Q: What does PBE0@PBE give for LiNaC$_{2}$ in C2/c, No. 15 (-0.75% equibiaxial strain in (001))?
A: The calculated E$_{g}$ is 5.45 eV.

Q: What does PBEsol give for WZr$_{5}$N$_{6}$ in C2/m, No. 12?
A: The volume per atom is 11.5 Å3/atom.

Task: estimate the MACE-MPA-0 (machine-learned potential) result for hafnium germanate in P$\bar{4}$m2, No. 115.
Answer: volume per atom 10.8 Å3/atom
As measured, HfGeO4 (I41/a) has a volume of 10.34 Å³/atom (diffraction).

Q: What does LDA give for Ag$_{3}$Ni in I4/mmm, No. 139?
A: The volume per atom is 14.5 Å3/atom.

Q: What does PBE give for Cs2AgPCl6 in P4/mmm (at 6 GPa)?
A: The a-axis length is 4.901 Å, the c lattice constant is 10.13 Å, the ρ is 4.214 g/cc, the mean nearest-neighbor separation is 2.614 Å and the P-site bond length averaged over the 6 nearest neighbours is 2.407 Å.

Q: What does PBEsol give for In4PAs3 in P-43m (+1.6% uniaxial strain along [111], other dimensions held) (remark: without LO-TO splitting)?
A: The top zone-centre optical mode is 287 cm⁻¹.

Task: estimate the PBE result for Ti$_{3}$HfO$_{8}$ in P2, No. 3.
Answer: ε$_{s}$ 68.9

Task: estimate the PBEsol result for Hf$_{4}$Ti$_{4}$CN$_{7}$ in Amm2, No. 38.
Answer: longest Hf–neighbour distance in the first coordination sphere 2.245 Å

Task: estimate the PBEsol result for HfGe2Si3N8 in C2.
Answer: G$_{H}$ 92.53 GPa, isotropic Young's modulus in the Voigt–Reuss–Hill (VRH) scheme 238.0 GPa, VRH Poisson's ratio 0.286, longitudinal sound velocity v$_{l}$ (polycrystalline) 7.380 km/s and aggregate shear-wave velocity V$_{S}$ 4.040 km/s

Q: What does PET-OMAD-S (machine-learned potential) give for strontium hexaboride in Pm$\bar{3}$m, No. 221 (uniaxial strain ∥ [110]: -1.6%)?
A: The volume per atom is 10.3 Å3/atom.

Task: estimate the MACE-MPA-0+D3(BJ) (machine-learned potential) result for W$_{2}$S$_{3}$Te in Imm2, No. 44 (+1.2% equibiaxial strain in (010)).
Answer: volume per atom 19.9 Å3/atom

Q: What does PBEsol give for Mg3Zn2Se5 in C2/m?
A: The Se-site bond length averaged over the 6 nearest neighbours is 2.692 Å.

Q: What does revTPSS give for OsK$_{2}$Cl$_{4}$Br$_{2}$ in Imm2, No. 44?
A: The net magnetization is 0.22 μB/atom.

Task: estimate the MACE-MPA-0 (machine-learned potential) result for Hf3ZrO8 in Pmm2 (-2.4% biaxial strain in the (100) plane).
Answer: volume per atom 11.1 Å3/atom

Q: What does GFN1-xTB (tight binding) give for MoW$_{2}$NbSe$_{8}$ in Pmm2, No. 25 (-2.25% equibiaxial strain in (010))?
A: The volume per atom is 18.0 Å3/atom.

Q: What does PBEsol give for GaInHgSe$_{4}$ in Aem2, No. 39 (pressurized to 0.5 GPa)?
A: The calculated E$_{g}$^dir is 0.285 eV.

Task: estimate the PBEsol result for CoFeGa4O8 in F-43m (at 9 GPa).
Answer: volume per atom 10.0 Å3/atom

Q: What does rev-vdW-DF2 give for 2H-WSSe in P6$_{3}$mc, No. 186 (+1% equibiaxial strain in (0001)) (remark: without LO-TO splitting)?
A: The top zone-centre optical mode is 405 cm⁻¹.
Experimentally, WSSe (Janus 2H-type monolayer, P3m1) has a highest zone-centre phonon of 423 cm⁻¹ (monolayer, 10 K, Raman).

Q: What does HSE06@PBE give for CaBaF$_{2}$Cl$_{2}$ in R$\bar{3}$m, No. 166 (pressurized to 1 GPa)?
A: The calculated E$_{g}$^dir is 5.340 eV.

Task: estimate the B3LYP result for Ti$_{4}$BiCa$_{2}$LiO$_{12}$ in I4/mmm, No. 139 (pressurized to 4 GPa).
Answer: calculated E$_{g}$^dir 3.878 eV

Q: What does PET-MAD-S 1.6 (machine-learned potential) give for Zn$_{2}$Cu$_{3}$Ca in Cmmm, No. 65?
A: The G$_{H}$ is 38.51 GPa, the isotropic Young's modulus in the Voigt–Reuss–Hill (VRH) scheme is 99.98 GPa, the VRH Poisson's ratio is 0.298, the longitudinal sound velocity v$_{l}$ (polycrystalline) is 4.561 km/s, the aggregate shear-wave velocity V$_{S}$ is 2.447 km/s and the Debye temperature from elastic constants is 325.9 K.

Q: What does PBEsol give for Mn4GaAlP4 in C2/m?
A: The DOS near E$_{F}$ (about ±0.2 eV) is 0.884 states/eV per atom, the near-E$_{F}$ spin polarization is -30.78 % and the highest spin magnetic moment among all atomic sites is 0.444 μ_B.

Task: estimate the LDA result for Hf2Ni2GeSi3 in Pm (+2% uniaxial strain along [100]).
Answer: DOS near E$_{F}$ (about ±0.2 eV) 0.543 states/eV per atom

Q: What does PBEsol give for Sn$_{3}$CGe$_{2}$ in I$\bar{4}$m2, No. 119?
A: The a-axis length is 4.048 Å, the c lattice constant is 17.41 Å, the ρ is 5.976 g/cc, the mean nearest-neighbor separation is 2.450 Å, the min. Ge–1NN distance is 2.583 Å and the longest Ge–neighbour distance in the first coordination sphere is 2.593 Å.